DFT results

## tetragonal Cu$_{4}$Hg in No. 87
r2SCAN results
volume: 13.3 Å³/atom

## monoclinic CaH$_{4}$O$_{2}$Br$_{2}$ in No. 12
AM05 results
volume: 19.1 Å³/atom

## rhombohedral ordered Sn$_{2.5}$Si$_{1.5}$Pb in No. 160
PBEsol results
volume: 30.2 Å³/atom

## trigonal Zn$_{2}$MgSrGe$_{2}$ in No. 164, -1.6% (0001) biaxial strain
PBEsol results
volume: 19.9 Å³/atom

## monoclinic ordered BeZn$_{0.5}$Cd$_{0.5}$Te$_{2}$ in No. 7
PBEsol results
volume: 26.0 Å³/atom

## monoclinic ordered In$_{0.25}$Ga$_{0.75}$As$_{0.5}$Sb$_{0.5}$ in No. 6
HSE06 results
volume: 27.2 Å³/atom

## tetragonal AlCaAs in No. 139
OFR2 results
volume: 21.0 Å³/atom

## rhombohedral W$_{2}$TaB$_{6}$ in No. 166
r2SCAN+SOC results
volume: 8.9 Å³/atom

## wurtzite BeO in P63mc, -2% biaxial strain in the (10-10) plane
r2SCAN+D3(BJ) results
volume: 6.6 Å³/atom
expt.: unstrained BeO (P63mc): volume = 6.90 Å³/atom (diffraction)

## monoclinic SnCdNa$_{2}$S$_{3}$Se in No. 8
r2SCAN results
volume: 27.6 Å³/atom

## cubic PbCoFeTa in No. 216
LDA results
volume: 14.2 Å³/atom

## tetragonal sodium bismuth sulfide in No. 141
N12 results
volume: 23.7 Å³/atom

## rhombohedral ordered Mg$_{0.5}$Zn$_{0.5}$Se$_{0.5}$Te$_{0.5}$ in No. 160, +1.6% (0001) biaxial strain
r2SCAN results
volume: 28.1 Å³/atom

## orthorhombic ordered Fe$_{3}$Al$_{0.5}$Ga$_{0.5}$Ge$_{2}$ in No. 71
HSE06 results
volume: 15.5 Å³/atom

## tetragonal In$_{2}$MgGeN$_{4}$ in No. 121, -1% (100) biaxial strain
MS1 results
volume: 13.6 Å³/atom

## orthorhombic SiSeO in No. 24
r2SCAN results
volume: 20.7 Å³/atom

## tetragonal Mn$_{2}$DyGeSi in No. 107
HSE06 results
remark: doubtful
volume: 18.4 Å³/atom

## monoclinic strontium orthogermanate in No. 11, under 2 GPa
r2SCAN results
volume: 15.2 Å³/atom

## La3Bi6Sb2As in C2/m
HSE06 results
volume: 29.5 Å³/atom

## hexagonal V$_{3}$N in No. 182
r2SCAN results
volume: 11.4 Å³/atom

## monoclinic BiIn$_{2}$SbSe$_{4}$ in No. 10, +1.6% (001) biaxial strain
PET-OMAD-S (machine-learned potential) results
volume: 26.9 Å³/atom

## trigonal HgCd$_{5}$Se$_{4}$Te$_{2}$ in No. 156
GAM results
volume: 34.1 Å³/atom

## trigonal Cd$_{2}$OSe in No. 156, under 1 GPa
PBEsol results
volume: 21.2 Å³/atom

## MgCd2S2Se in I-4m2, +2.4% biaxial strain in the (001) plane
PET-MAD-S 1.6 (machine-learned potential) results
volume: 25.7 Å³/atom

## tetragonal Rb$_{2}$AsOF$_{5}$ in No. 107
PBEsol results
volume: 17.6 Å³/atom

## monoclinic C$_{3}$IN in No. 11
rVV10 results
volume: 20.6 Å³/atom

## tetragonal ordered Ta$_{4}$AlSi$_{0.5}$Ge$_{0.5}$ in No. 89
HSE06 results
volume: 16.7 Å³/atom

## rhombohedral AuLa$_{2}$Ca in No. 166
HSE06 results
volume: 38.0 Å³/atom

## trigonal TaHf$_{2}$Se$_{4}$Te$_{2}$ in No. 156, ε_[1$\bar{1}$00] = -1%, uniaxial
r2SCAN+D3(BJ)-ATM results
volume: 25.9 Å³/atom

## rhombohedral BiNa$_{2}$CsF$_{6}$ in No. 146
HISS+SOC results
volume: 17.6 Å³/atom

## Cu2InGaSe2S2 in Fmm2
r2SCAN results
volume: 21.4 Å³/atom

## orthorhombic ordered Ba$_{0.5}$Sr$_{1.5}$CoPdN in No. 69
r2SCAN results
volume: 20.8 Å³/atom